DFT results

Q: What does DFT-PBE give for CaCd2As2 (P-3m1) (-1.5% biaxial strain in the (0001) plane) (remark: doubtful: the gap is so narrow that the bands may be inverted)?
A: The orientationally averaged effective hole mass (harmonic average) is 0.063 m_e.

Q: What does rev-vdW-DF2 give for Pb8SSe5Te2 (Pm)?
A: The average of the 3 shortest interatomic distances from the Pb site is 3.064 Å.

Q: What does DFT-PBEsol give for CsCl-type RbBr (Pm-3m)?
A: The calculated band gap is 4.03 eV.
As measured, RbBr (Fm-3m) has an optical gap of 6.6 eV (lowest absorption peak).

Task: estimate the DFT-PBE result for trigonal PdAu2In (P3m1, No. 156) (at 8 GPa).
Answer: calculated band gap 0.00 eV

Task: estimate the DFT-PBE result for WMo4C5 (Amm2).
Answer: calculated band gap 0.00 eV

Task: estimate the DFT-PBEsol result for monoclinic Mg3Al2SnO8 (Cm, No. 8).
Answer: heat of formation -2.63 eV/atom

Q: What does r²SCAN+rVV10 give for trigonal RhCu2 (P-3m1, No. 164) (using the RhCo2 cell parameters)?
A: The density of electronic states g(E) within roughly 0.2 eV on either side of the Fermi level is 0.721 states/eV per atom and the ⟨v_F⟩ is 4.251 10⁵ m/s.

Task: estimate the PET-OMat-S (machine-learned potential) result for monoclinic HfZrTi2Si4 (Pm, No. 6) ((001)-plane biaxial strain: -0.5%).
Answer: elastic strain energy 0.678 meV per atom and average of the two in-plane principal stresses (tension taken as positive) -1.341 GPa

Q: What does r²SCAN+SOC give for orthorhombic HgBe3S2Se2 (Pmm2, No. 25) ((010)-plane biaxial strain: +1%) (remark: doubtful)?
A: The orientationally averaged effective hole mass (harmonic average) is 0.685 m_e.

Task: estimate the MACE-MPA-0 (machine-learned potential) result for tetragonal NaLiFe2P2 (P4mm, No. 99).
Answer: elastic constant C44 25.82 GPa

Q: What does PBE+D3(BJ) give for 1T-PtSe2?
A: The mean atomic volume is 19.7 Å³/atom.
As measured, it has a volume of 20.18 Å³/atom (diffraction).

Q: What does PW91 give for orthorhombic LuYZrTa (Pmm2, No. 25) (at 2 GPa)?
A: The density of electronic states g(E) within roughly 0.2 eV on either side of the Fermi level is 1.016 states/eV per atom and the ⟨v_F⟩ is 2.477 10⁵ m/s.

Task: estimate the DFT (LDA) result for orthorhombic SrCaTiSnO6 (Pmm2, No. 25).
Answer: electron effective mass 1.73 m_e

Task: estimate the DFT-PBEsol result for tetragonal La3In4Ge (I4/mcm, No. 140).
Answer: lattice parameter along the a axis 8.541 Å, length of lattice vector c 12.00 Å, calculated density 7.201 g cm⁻³, nearest-neighbor distance averaged over all atoms 3.013 Å, shortest In–X distance (X in the first shell) 2.930 Å and first-shell In bond distance (max.) 3.460 Å
In the lab, it shows a = 8.517, c = 11.902 Å (single crystal, single-crystal X-ray diffraction).

Task: estimate the rigid-ion Morse (force field) result for MgZnO2 (P3m1) (+0.75% biaxial strain in the (11-20) plane).
Answer: mean atomic volume 11.9 Å³/atom

Task: estimate the PBEsol+D3 result for orthorhombic CdZn3S2Se2 (Cmm2, No. 35) ((100)-plane biaxial strain: +0.8%).
Answer: electron effective mass 0.13 m_e

Task: estimate the hybrid DFT (HSE06) result for a freestanding sheet of GeBi2S4.
Answer: calculated band gap 0.41 eV

Task: estimate the SCAN result for tetragonal SnGe (I-4m2, No. 119) (uniaxial strain ∥ [110]: +3.6%).
Answer: density of electronic states g(E) within roughly 0.2 eV on either side of the Fermi level 0.459 states/eV per atom and ⟨v_F⟩ 12.56 10⁵ m/s

Q: What does rSCAN give for tetragonal SbAlO3 (P4mm, No. 99) (at 2 GPa)?
A: The electron effective mass is 0.34 m_e.

Task: estimate the PBE+U result for tetragonal HfTiC2O8 (I-4m2, No. 119) (at 1.5 GPa).
Answer: calculated band gap 2.80 eV

Task: estimate the DFT (LDA) result for AgInTcCl6 (R3).
Answer: heat of formation -0.89 eV/atom

Q: What does RPBE give for monoclinic Ge3Si7 (Cm, No. 8)?
A: The electron effective mass is 0.27 m_e.

Task: estimate the PET-OMat-S (machine-learned potential) result for eta-Cu2In (P63/mmc, No. 194) (at 6 GPa).
Answer: mean atomic volume 14.6 Å³/atom

Task: estimate the PBEsol+D3(BJ) result for In7P4As3 (Cm).
Answer: mean atomic volume 26.2 Å³/atom

Q: What does DFT-PBEsol give for monoclinic InGa2Al3P6 (Cm, No. 8) (+1.6% [001] uniaxial strain, lateral dimensions fixed)?
A: The nearest-neighbor distance averaged over all atoms is 2.383 Å, the shortest P–X distance (X in the first shell) is 2.353 Å and the first-shell P bond distance (max.) is 2.542 Å.

Q: What does r²SCAN+D3(BJ) give for anatase TiO2 ((001)-plane biaxial strain: +2%, cell clamped out of plane)?
A: The calculated lowest direct band-gap energy E_dir is 2.742 eV.
Experiment gives unstrained TiO2 (anatase, I41/amd) a smallest direct gap of 3.5 eV.

Q: What does PET-OMat-S (machine-learned potential) give for CsPbClI2 (Pmmm)?
A: The lowest optical-branch frequency at the BZ center (negative for an imaginary mode) is -32.45 cm-1.

Task: estimate the HSE06@PBE result for wurtzite ZnSe (P63mc, No. 186) ((0001)-plane biaxial strain: +2%, cell clamped out of plane).
Answer: calculated lowest direct band-gap energy E_dir 1.986 eV
When unstrained ZnSe (wurtzite, P63mc) is measured, the band gap is 2.83 eV.

Q: What does DFT-PBEsol give for cubic Ru (Fm-3m, No. 225)?
A: The mean atomic volume is 13.4 Å³/atom.
In the lab, Ru (P63/mmc) shows a volume of 13.57 Å³/atom (diffraction).

Q: What does MACE-MPA-0+D3(BJ) (machine-learned potential) give for orthorhombic Sn2GeSiO8 (Cmmm, No. 65)?
A: The heat of formation is -2.08 eV/atom.

Q: What does DFT-PBEsol give for cubic BaHfAl4 (F-43m, No. 216)?
A: The density of electronic states g(E) within roughly 0.2 eV on either side of the Fermi level is 0.733 states/eV per atom.

Task: estimate the SCAN result for cubic Al3Ag (Pm-3m, No. 221).
Answer: density of electronic states g(E) within roughly 0.2 eV on either side of the Fermi level 0.346 states/eV per atom and ⟨v_F⟩ 12.97 10⁵ m/s